DFT results

| formula | space group | method | result | experiment |
|---|---|---|---|---|
| BiSiTe3 | R-3 | r²SCAN with spin-orbit coupling | bandgap computed using r2SCAN with SOC 0.29 eV | band gap 0.25 eV (infrared absorption edge) |
| YCo3Si | P4mm | r²SCAN | maximum local moment m_max 1.74 μB; magnetisation μ_0M 0.00 T; magnitude of the spin polarisation P at the Fermi energy 0.0 %; energy of the lowest non-ferromagnetic order relative to the ferromagnetic state -56 meV per magnetic atom | - |
| KPdF6 | R-3 | r²SCAN | E_f -1.78 eV per atom | - |
| MnCo3C | Pm-3m, cubic | r²SCAN | average volume per atom 10.5 Å3/atom | - |